Simulation summary

r²SCAN+D4 predicts that calcium dialuminate (C2/c) has an ε$_{s}$ of 8.7. As measured, CaAl4O7 (C2/c) has a static permittivity of 8.45 (powder, microwave dielectric measurement).
PBEsol predicts that Cs5CuAs2 (R-3m) (remark: doubtful) has an ε$_{s}$ of 18.5.